compound  space group  case  measured  functional  remark  result
NbHf₃N₄  R-3m  -  -  vdW-DF-cx  -  average volume per atom 11.4 Å^3/atom
ordered In₀.₅Al₀.₅Sb  I-42d  +1% isotropic strain within the (001) plane  -  GLLB-SC  -  computed lowest direct band-gap energy E_dir 1.121 eV
ordered Sn₀.₅Ge₀.₅O₂  I-4m2  uniaxial [001] strain of +1.2%  -  r²SCAN  without LO-TO splitting  maximum zone-center phonon frequency (no LO-TO splitting) 821 cm^-1
W₂Ta₂S₇Se  P3m1  -  -  PBE+D3(BJ)  -  DOS within ~0.4 eV of E_F 0.324 states/eV per atom
WMoS2Se2  P-6m2  -0.5% biaxial strain in the (0001) plane  -  PBE+D3(BJ)  doubtful  static relative permittivity 13.3
PtV  P4/mmm  on the lattice of PtMn  -  PBEsol  -  mean NN distance 2.684 Å; V-site bond length averaged over the 12 nearest neighbours 2.704 Å
ordered Sn₁.₅Ge₀.₅C  Imm2  -  -  optB88-vdW  -  formation energy per atom 0.68 eV atom⁻¹
RuTiCa₂O₆  Pmm2  -  -  revTPSS  -  DOS within ~0.2 eV of E_F 0.320 states/eV per atom
TiCo2Al  P4/mmm  -  TiCo2Al (Fm-3m): ordered moment = 0.35 μB (for Co)  PBE  -  C12 87.55 GPa; C13 131.1 GPa; C33 252.1 GPa; C44 105.7 GPa; largest local spin magnetic moment μ_spin 0.525 μB; VRH Poisson's ratio 0.277
Pb₃Ge₃STe₅  Pmmm  -  -  PBE  -  average volume per atom 30.6 Å^3/atom
ZrZn₄P₂As₂  P4/mmm  -  -  rev-vdW-DF2  -  computed E_g 0.00 eV
AlGaInP₃  P3m1  -  -  PBEsol  -  average electron effective mass 0.12 m0
ZnSnSSe  Pmc2₁  -  -  rVV10  -  average volume per atom 27.5 Å^3/atom
In₄ZnCdO₈  F-43m  uniaxial [001] strain of +0.75%  -  r²SCAN  doubtful  directionally averaged hole effective mass (harmonic mean) 2.696 m0
CrWP₂I₂  P-6m2  -  -  rev-vdW-DF2  -  average volume per atom 20.0 Å^3/atom
tetragonal HfO₂  -  at a pressure of 4 GPa  -  PBEsol  -  (V − V_0)/V_0 -1.861 %
TiVSi2  Pmmm  -  -  PBE  doubtful  average electron speed at the Fermi level 3.653 10⁵ m/s
PbSe  -  sheet  -  PBE  -  electron affinity χ 3.23 eV
Heusler Ru₂MnSi  -  -  -  r²SCAN  -  magnetization M 0.77 μB per atom
In₂Ag₂GeS₆  Cc  -  -  LDA  -  directionally averaged hole effective mass (harmonic mean) 0.890 m0
AlGa₅Sb₆  P3m1  at a pressure of 1.5 GPa  -  r²SCAN  -  (V − V_0)/V_0 -2.561 %
ZrSn3Se8  P-3m1  +0.75% biaxial strain in the (0001) plane  -  rVV10  -  strain-induced change in total energy 0.967 meV/atom; mean biaxial stress (tension positive) 0.764 GPa
Cd2SeTe  P3m1  -  -  LDA  -  a-axis length 4.398 Å; c 7.205 Å; mass density 5.935 g/cm³; mean NN distance 2.654 Å; shortest bond length from Te to its first coordination sphere 2.745 Å; maximum first-shell bond length around tellurium 2.784 Å
ordered Ge₀.₅Si₀.₅O₂  C2  C2 configuration, 12% heteroatomic pairs  -  HSE06  doubtful: the cells may differ in a second way, such as a distortion that only some of them made, so their differences needn't come from the stated change  computed E_g 5.37 eV
NbSnSr₂O₆  P4/mmm  -  -  r²SCAN  -  formation energy per atom -2.74 eV atom⁻¹
Zr₄CuLiS₈  F-43m  -  -  SevenNet-l3i5 (machine-learned potential)  -  formation energy per atom -1.43 eV atom⁻¹
TaNbN2  P-6m2  at 6 GPa  -  r²SCAN  -  a-axis length 2.929 Å; c 5.739 Å; mass density 11.75 g/cm³; mean NN distance 2.215 Å; Nb-site bond length averaged over the 6 nearest neighbours 2.223 Å
ordered AlP₀.₇₅As₀.₂₅  Pm  +0.75% isotropic strain within the (100) plane  -  GFN1-xTB (tight binding)  -  strain-induced change in total energy 1.008 meV/atom; mean biaxial stress (tension positive) 0.975 GPa
VZrHfN₃  P3m1  fixed HfZrNbN₃ cell  -  PBE  -  DOS within ~0.4 eV of E_F 0.527 states/eV per atom
NiPtFe₂  Pmm2  -  -  PET-OMat-S (machine-learned potential)  -  bulk elastic modulus 159 GPa
Hg₂Sb₂Te₅  P3m1  P3m1 configuration, 29% heteroatomic pairs  -  LDA  doubtful: it includes the strain energy of another functional's geometry  ΔE relative to the P-3m1 ordered structure (29% unlike pairs) 27.85 meV/atom
GaAlAs2  Cm  +2% biaxial strain in the (001) plane  -  PBEsol+D3(BJ)  -  average electron effective mass 0.07 m0